demicheleite-(Br) (BiSBr) (space group Pnma), -1.5% biaxial strain in the (100) plane; PBE+D3(BJ); calculated minimum direct band gap: 2.038 eV; vs lab value: BiSBr (Pnma): smallest direct gap = 1.97 eV (nanostructure, diffuse reflectance)
monoclinic InB₂N₂As (space group Cm), cell parameters taken from InB₂N₂P; SCAN; calculated minimum direct band gap: 0.619 eV